crystal, symmetry, case, method, remark, result, experiment
Al2O3, "Pbcn, #60", -, DFT (PBEsol), -, volume per atom 8.4 Å³ per atom, Al2O3 (R-3c): volume = 8.50 Å³/atom (diffraction)
Co2Sb, P4/nmm, "neutral Sb-on-Co antisite (12-fold site), 24-atom cell", DFT (PBEsol), -, density of states within about 0.4 eV of the Fermi energy 1.264 states/eV per atom; largest atomic spin magnetic moment 0.889 μ_B, -
CoRh, "P4/mmm, #123", "(110) slab, 5.6 Å film", DFT-LDA, -, calculated E_gap 0.00 eV, -
CdHgZn3S5, "R3m, #160", -, DFT (PBEsol), without LO-TO splitting, ω_max(Γ) 336 cm^-1, -
Ta2W2CN3, "Imm2, #44", "(100) slab, 7.3 Å film", PET-OMat-S (machine-learned potential), -, surface energy σ 2.57 J m⁻², -
1T-HfS2, -, "isolated sheet, 3 layers", DFT-LDA, -, cleaving energy 0.21 J m⁻², -
Ga2PSb, "P3m1, #156", "Pb_{Ga} center (next to 3 P and 1 Sb), 1 in 18", DFT (r2SCAN), -, substitution energy E_sub 1.25 eV, -
Mg2CdZnO4, "Pmm2, #25", "Vac_{O}^0 center (site 2 of 4), 32-atom cell", DFT (r2SCAN), -, average outward displacement of the defect's nearest neighbors -0.020 Å; maximum displacement of a host atom from its unrelaxed position 0.356 Å, -
Pd, -, -, rSCAN, doubtful, density of states within about 0.4 eV of the Fermi energy 1.578 states/eV per atom, -
TiCrC2, "R-3m, #166", "Ti_{Cr}^0 center, 28-atom cell", rSCAN, -, density of states within about 0.4 eV of the Fermi energy 0.485 states/eV per atom, -
VIr3, I4/mmm, -, DFT (PBEsol), -, ΔEf -0.41 eV/atom, -
HfSnSi2O8, "Cm, #8", -, DFT (PBE), -, density 5.821 g/cm^3; ⟨dNN⟩ 1.836 Å; lattice parameter a 10.39 Å; unit-cell parameter b 3.803 Å; unit-cell edge length c 7.449 Å; β (conventional cell) 111.1 °, -
PbTiCl6, "R3, #146", "isolated sheet, 2 layers", PBE+D3(BJ), -, hole conductivity effective mass (directional harmonic mean) 1.802 m_0, -
tetragonal HfO2, -, -, HSE03, -, calculated E_gap 6.07 eV, HfO2 (phase not stated): band gap = 5.55 eV
B19 WIr, Pmma, -, PET-OMAD-S (machine-learned potential), -, ΔEf -0.31 eV/atom, -
Cd3In, "Immm, #71", "(010) slab, 5.5 Å film", DFT (PBEsol), -, vacuum work function 4.11 eV, -